Calculated properties

According to HSE06, BaSrTl2I6 [R3] (+1.5% uniaxial strain along [0001]) has a calculated direct band gap of 4.308 eV and a median photon energy hν for optical transitions of 6.656 eV.
According to GW (G0W0@HSE06), Li2HgGeS2Se2 [Fmm2] (+2% biaxial strain in the (001) plane) has a calculated direct band gap of 2.654 eV.
According to HSE06, germanium disulfide [P21/c] has a calculated direct band gap of 3.542 eV.
At the LDA level, CdZn4Se3Te2 [Cm] (+1.6% biaxial strain in the (001) plane, other dimensions held) shows a calculated direct band gap of 0.422 eV.
At the LDA (VWN) level, ordered WS0.5Se1.5 [P3m1] shows a calculated direct band gap of 1.216 eV.
According to HSE06, In6TaVO8 (indium tantalum vanadium oxide) [Pmm2] (-0.8% biaxial strain in the (001) plane) has a calculated direct band gap of 2.143 eV, an energy relative to the unstrained structure of 0.550 meV/atom and an average in-plane stress (σxx + σyy)/2 (tensile > 0) of -0.489 GPa.
According to B1WC, Na2BePbP2 (sodium beryllium lead phosphide) [P3m1] (-3% biaxial strain in the (0001) plane) has a calculated direct band gap of 1.015 eV, an energy relative to the unstrained structure of 18.70 meV/atom and an average in-plane stress (σxx + σyy)/2 (tensile > 0) of -4.742 GPa.
In experiments on unstrained TeO2 (alpha-TeO2 (paratellurite), P41212), the smallest direct gap is 3.79 eV (powder, diffuse reflectance spectroscopy). At the HSE06+D3 level, tellurium dioxide [C2/c] (+1.5% shear strain between [100] and [010]) shows a calculated direct band gap of 4.723 eV, a harmonic average of the effective mass of holes over crystal directions of 1.032 m0, an energy relative to the unstrained structure of 0.163 meV/atom and a shear stress of 0.224 GPa.
At the TASK level, CsSrCO3F [P-6m2] (-3% biaxial strain in the (11-20) plane, other dimensions held) shows a calculated direct band gap of 7.130 eV.
Measurements on Si (diamond, Fd-3m) find a smallest direct gap of 3.4 eV (approximate). At the SCC-DFTB (tight binding) level, ST12 silicon shows a calculated direct band gap of 1.792 eV.
At the HISS level, C12Cl8N4S2 [C2/m] (at 2 GPa) shows a calculated direct band gap of 1.431 eV.
In the lab, unstrained Cs2PtCl6 (Fm-3m) shows an optical gap of 2.16 eV (powder). At the evGW0@r²SCAN level, vacancy-ordered double perovskite cesium hexachloroplatinate (-0.8% uniaxial strain along [110]) shows a calculated direct band gap of 5.011 eV.
According to MS0, C4H6Cl10Ge4 [P-1] (+1% uniaxial strain along [010], other dimensions held) has a calculated direct band gap of 4.677 eV.
At the HSE06+D3 level, HfTeHI [R3m] (+6.75% shear strain between [1-100] and [0001]) shows a calculated direct band gap of 2.658 eV, a harmonic average of the effective mass of holes over crystal directions of 0.547 m0, an energy relative to the unstrained structure of 2.855 meV/atom and a shear stress of 0.657 GPa.
At the HSE06@PBE level, ordered MgSe0.5Te0.5 [P-4m2] shows a calculated direct band gap of 2.757 eV.
According to LDA, zirconium disulfide [P63mc] (-0.5% biaxial strain in the (0001) plane) has a calculated direct band gap of 1.529 eV.
At the HSEsol level, potassium hexafluoroaluminate [Fm-3m] shows a calculated direct band gap of 8.445 eV.
At the CAM-B3LYP level, InAl3Sb3As [P3m1] (+1% biaxial strain in the (11-20) plane) shows a calculated direct band gap of 2.772 eV, an energy relative to the unstrained structure of 1.534 meV/atom and an average in-plane stress (σxx + σyy)/2 (tensile > 0) of 1.244 GPa.
At the HSE06+D3 level, C6H8B2O4 [P-1] shows a calculated direct band gap of 4.456 eV.
According to HSE06, In2Ga3AlAs6 (indium gallium aluminum arsenide) [C222] has a calculated direct band gap of 1.121 eV.
Measurements on GaN (2H, P63mc) find a band gap of 3.39 eV (300 K). Measurements on GaN (zincblende, wurtzite) find a hole mass of 0.6 m_e (300 K). According to HSEsol, gallium nitride [P42/mnm] has a calculated direct band gap of 3.117 eV and a harmonic average of the effective mass of holes over crystal directions of 0.852 m0.
According to evGW0@r²SCAN, C6H8N2 [P21/c] (at 4.5 GPa) has a calculated direct band gap of 5.219 eV.
As measured, unstrained Tl2GeSe3 (triclinic, P-1) has a band gap of 1.7 eV. According to TPSSh, Tl2GeSe3 [P-1] (+1.5% biaxial strain in the (001) plane) has a calculated direct band gap of 1.978 eV.
At the AM05 level, BaCaZnP2 (barium calcium zinc phosphide) [Cmc21] shows a calculated direct band gap of 0.714 eV.
At the PBEsol level, NaGaTe2 (sodium gallium telluride) [P-4m2] (-1% biaxial strain in the (001) plane) shows a calculated direct band gap of 0.444 eV.
According to PBE0@PBE, defect chalcopyrite mercury gallium telluride [I-4] has a calculated direct band gap of 1.973 eV.
According to evGW@r²SCAN, Li9BiSb2 (lithium bismuth antimonide) [Immm] (+1.5% biaxial strain in the (001) plane) has a calculated direct band gap of 1.412 eV.
At the vdW-DF-C09 level, Ag2TeCl6 [R-3] (+1% biaxial strain in the (11-20) plane, other dimensions held) shows a calculated direct band gap of 2.445 eV.
According to HSE06+D3(BJ), arsenic monoselenide [P21/c] (at 2 GPa) has a calculated direct band gap of 1.851 eV.
According to HSE06, Ba2Sc2O5 (barium scandium oxide) [P4/mmm] has a calculated direct band gap of 2.984 eV.
According to r²SCAN+D3(BJ), C2H8N2 [P21/c] (at 1 GPa) has a calculated direct band gap of 4.953 eV.
At the r²SCAN+D4 level, Hg7O3Cl2 [Pbcm] shows a calculated direct band gap of 1.212 eV.